Calculated properties

compound; symmetry; case; theory; remark; result; expt.
LaCr2AlO6; R3; -; HSEsol; "not the ground state; doubtful"; hole mass (harmonic mean over directions) 2.792 m_e; -
tetragonal MnNi₃Co; I4mm, No. 107; -; MEAM (force field); without LO-TO splitting; top optical phonon 298 cm⁻¹; -
monoclinic Cd₂MgZn₃S₆; Pm, No. 6; -; DFT-LDA; doubtful: it includes the strain energy of another functional's geometry; energy of formation -0.90 eV per atom; -
orthorhombic CF₄; Cmc2₁, No. 36; -; HSE06+BSE; -; "binding energy of the lowest direct exciton 3.594 eV; energy of the lowest bright exciton 9.165 eV; refractive index at 589 nm with excitons 1.331"; -
trigonal RbLiGeF₆; P312, No. 149; -; BLYP; -; calculated smallest direct gap 5.418 eV; -
orthorhombic Zn₃SeTe₂; C222, No. 21; +0.75% biaxial strain in the (001) plane; GLLB-SC; -; hole mass (harmonic mean over directions) 0.283 m_e; -
monoclinic C₄H₄Cl₂HgN₂; C2/c, No. 15; -; HSE06+D3(BJ); -; mean electron mass 2.60 electron masses; -
Sc2N3; P-3m1; -; PET-OMat-S (machine-learned potential); -; energy of formation -0.58 eV per atom; -
BaSrH2Br4; P1; P1 order with 50% unlike pairs; r2SCAN meta-GGA; -; energy relative to the Pm order 5.450 meV/atom; -
hexagonal Bi₂Ge₃O₉; P6₃/m, No. 176; -3.6% biaxial strain in the (11-20) plane, other dimensions held; r²SCAN+D3(BJ); -; "hole mass (harmonic mean over directions) 1.120 m_e; energy relative to the unstrained cell 21.24 meV/atom; mean in-plane stress, positive in tension -6.698 GPa"; -
Y4Hf2As5P; Cm; -; r2SCAN meta-GGA; -; "lattice constant a 20.80 Å; lattice constant b 3.974 Å; lattice constant c 6.884 Å; density 6.917 g/cm³; mean distance to the nearest neighbour 2.776 Å; β of the conventional cell 109.3 °"; -
BeMg2SeTe2; Imm2; +2.4% biaxial strain in the (010) plane, other dimensions held; DFT (PBEsol); -; "median energy of the optical transitions 4.976 eV; energy relative to the unstrained cell 9.235 meV/atom; mean in-plane stress, positive in tension 2.223 GPa"; -
tetragonal SnHg₂ZnTe₄; P4̄m2, No. 115; -; PET-MAD-S 1.6+D3(BJ) (machine-learned potential); -; energy of formation -0.19 eV per atom; -
monoclinic IrPt₂PdSi₄; Pm, No. 6; +1% biaxial strain in the (010) plane; DFT-LDA; -; "density of states within about 0.2 eV of the Fermi level 0.221 states/eV per atom; energy relative to the unstrained cell 2.077 meV/atom; mean in-plane stress, positive in tension 2.141 GPa"; -
trigonal BaMnO₃; P3̄m1, No. 164; -; r2SCAN meta-GGA; not the ground state; net moment 0.60 μB per atom; -
AlCl3; P21/c; at 8 GPa; rev-vdW-DF2; -; volume 18.7 Å³ per atom; AlCl3 (C2/m) at ambient pressure: volume = 22.09 Å³/atom (diffraction)
beta-tridymite SiO₂; P6₃/mmc, No. 194; +2.4% shear strain between [1-100] and [0001]; r2SCAN meta-GGA; doubtful; hole mass (harmonic mean over directions) 1.472 m_e; -
Ca2Ag2ZrSe4S; Cm; -; BLYP; -; mean electron mass 0.49 electron masses; -
B2 NbRu; Pm3̄m, No. 221; -; r2SCAN meta-GGA; -; "density 10.21 g/cm³; mean distance to the nearest neighbour 2.737 Å; lattice constant a 3.160 Å; mean distance from the Nb site to its 8 nearest neighbours 2.737 Å"; a = 3.185 Å (β austenite, B2, high-temperature phase)
orthorhombic CdHg₂SSe₂; Imm2, No. 44; -; HSE06 hybrid DFT; -; calculated smallest direct gap 0.479 eV; -
orthorhombic SrYAgSe₃; Cmcm, No. 63; -; HSE06 hybrid DFT; -; calculated band gap 2.24 eV; -
triclinic BaSi₇P₁₀; P1, No. 1; -; LMBJ; -; mean electron mass 0.40 electron masses; -
Ba2Mg4PdPt; Pm; -; r2SCAN meta-GGA; -; density of states within about 0.4 eV of the Fermi level 0.530 states/eV per atom; -
orthorhombic Ta₂IrCo₃Ni₂; Cmmm, No. 65; -; AM05; doubtful: it includes the strain energy of another functional's geometry; energy of formation -0.37 eV per atom; -